Simulation summary

r²SCAN gives La₂FeN₃ [C2/c] a theoretical direct gap Eg^dir of 0.88 eV. r²SCAN gives Na2GeIr2S6 [C2/m] a theoretical direct gap Eg^dir of 1.99 eV and a theoretical band gap with SOC of 1.89 eV. HSE gives RbCaCdBr₅ [C2/c] a theoretical direct gap Eg^dir of 4.59 eV, a theoretical band gap with SOC of 4.47 eV and a theoretical minimum direct band gap with spin-orbit coupling of 4.47 eV. HSE predicts that NpOF₃ [C2/m] has a theoretical direct gap Eg^dir of 3.68 eV. HSE predicts that BaSr₂PbO₅ [Immm] has a theoretical direct gap Eg^dir of 3.20 eV, a theoretical band gap with SOC of 3.07 eV and a theoretical minimum direct band gap with spin-orbit coupling of 3.22 eV. HSE gives CdSiN₂ [Pna2₁] a theoretical direct gap Eg^dir of 3.34 eV and a theoretical band gap with SOC of 2.80 eV. HSE predicts that C14H12N2O4Pb [P-1] has a theoretical direct gap Eg^dir of 3.59 eV, a theoretical band gap with SOC of 3.47 eV and a theoretical minimum direct band gap with spin-orbit coupling of 3.54 eV. HSE predicts that CaIn2I4 [C2/m] has a theoretical direct gap Eg^dir of 3.04 eV, a theoretical band gap with SOC of 2.80 eV and a theoretical minimum direct band gap with spin-orbit coupling of 2.96 eV. HSE gives SrZn₂Cl₆ [C2/c] a theoretical direct gap Eg^dir of 5.70 eV and a theoretical band gap with SOC of 5.60 eV. HSE gives CsPd(SO₄)₂ [C2/m] a theoretical direct gap Eg^dir of 2.22 eV. HSE gives hexagonal diamond Si [P63/mmc] a theoretical direct gap Eg^dir of 1.69 eV and a theoretical band gap with SOC of 0.95 eV. Experiment gives it a band gap of 1.2 eV (4-layer polytype, optical transmission). Experiment gives Si (phase not stated) a smallest direct gap of 3.4 eV (4.2 K, at the Γ point). HSE gives AlCrF6 [Fm-3m] a theoretical direct gap Eg^dir of 5.43 eV. r2SCAN+rVV10 gives C₁₂H₁₆Cl₂MnN₂O₃ [P1̄] a theoretical direct gap Eg^dir of 2.22 eV. HSE gives C₁₆H₁₆BLiO₂₀ [I4̄] a theoretical direct gap Eg^dir of 5.46 eV and a theoretical band gap with SOC of 5.46 eV. HSE predicts that C₁₀H₁₅ClCuN₂O₂S [P1̄] has a theoretical direct gap Eg^dir of 3.25 eV. HSE predicts that Rb₃La₂AcTe₆ [C2/m] has a theoretical direct gap Eg^dir of 2.66 eV, a theoretical band gap with SOC of 2.03 eV and a theoretical minimum direct band gap with spin-orbit coupling of 2.53 eV. HSE gives dicesium plutonyl tetrachloride [C2/m] a theoretical direct gap Eg^dir of 2.83 eV. r²SCAN gives CaMg₂MnS₄ [I4/mmm] a theoretical direct gap Eg^dir of 2.76 eV. HSE predicts that SrMg₃SnN₄ [I4₁/a] has a theoretical direct gap Eg^dir of 2.58 eV, a theoretical band gap with SOC of 2.57 eV and a theoretical minimum direct band gap with spin-orbit coupling of 2.57 eV. HSE predicts that Sc2Se3 [P-31c] has a theoretical direct gap Eg^dir of 2.07 eV, a theoretical band gap with SOC of 1.64 eV and a theoretical minimum direct band gap with spin-orbit coupling of 1.92 eV. Experiment gives Sc2Se3 (Fddd) a band gap of 2.13 eV. HSE predicts that ordered Hg₀.₂₅Cd₀.₇₅Cl₂ [R3̄m] has a theoretical direct gap Eg^dir of 3.78 eV, a theoretical band gap with SOC of 3.73 eV and a theoretical minimum direct band gap with spin-orbit coupling of 3.73 eV. HSE predicts that Rb₂AuO₂ [I4/mmm] has a theoretical direct gap Eg^dir of 1.64 eV and a theoretical band gap with SOC of 1.62 eV. r2SCAN+U gives Rb2PuHCl6 [P-1] a theoretical direct gap Eg^dir of 1.98 eV and a theoretical band gap with SOC of 1.77 eV. HSE predicts that CsOsTeO₆ [Imma] has a theoretical direct gap Eg^dir of 1.86 eV. HSE predicts that KCuMgSe₂ [P2/c] has a theoretical direct gap Eg^dir of 3.28 eV and a theoretical band gap with SOC of 3.21 eV. HSE gives C₁₀H₆Br₄Cl₂HgN₂ [P4̄b2] a theoretical direct gap Eg^dir of 4.38 eV, a theoretical band gap with SOC of 4.13 eV and a theoretical minimum direct band gap with spin-orbit coupling of 4.33 eV. HSE gives (NH3OH)3PO4 [R3c] a theoretical direct gap Eg^dir of 7.25 eV and a theoretical band gap with SOC of 7.16 eV. HSE predicts that TlGdW₂O₈ [C2/c] has a theoretical direct gap Eg^dir of 4.43 eV and a theoretical band gap with SOC of 4.28 eV. HSE gives FrTlMnCl4 [P21/m] a theoretical direct gap Eg^dir of 4.75 eV and a theoretical band gap with SOC of 4.36 eV. HSE predicts that Cs₃Pb₂CuF₉ [C2/m] has a theoretical direct gap Eg^dir of 3.67 eV and a theoretical band gap with SOC of 3.63 eV. HSE predicts that RbBeTiTe₃ [P2₁/m] has a theoretical direct gap Eg^dir of 0.81 eV. HSE predicts that dilead trioxide [Pnma] has a theoretical direct gap Eg^dir of 1.23 eV, a theoretical band gap with SOC of 1.11 eV and a theoretical minimum direct band gap with spin-orbit coupling of 1.22 eV.